Calculated properties

intermetallic NbWPtAl₅ (Pmm2) by r²SCAN => average volume per atom 15.3 Å^3/atom
Ni4Au3In2 (C2/m) by HSE => average volume per atom 14.8 Å^3/atom
LaRhNP (P4/nmm) by r²SCAN => average volume per atom 15.8 Å^3/atom
LiNbO2 (P63/mmc) by MACE-MPA-0+D3(BJ) (machine-learned potential) => average volume per atom 9.9 Å^3/atom; vs expt.: volume 9.66 Å³/atom (diffraction)
Hf2ZrS4Se2 (Cm) by PET-OMat-S+D3(BJ) (machine-learned potential) => average volume per atom 22.6 Å^3/atom
layered perovskite Sr₂TiO₄ by HSE => average volume per atom 13.5 Å^3/atom; vs expt.: volume 13.58 Å³/atom (diffraction)
intermetallic V₃WRu₂ (Cmmm) by PET-OMat-S (machine-learned potential) => average volume per atom 13.9 Å^3/atom
MgCd₂ZnS₃Te (Pm) by GGA-PBEsol => average volume per atom 24.8 Å^3/atom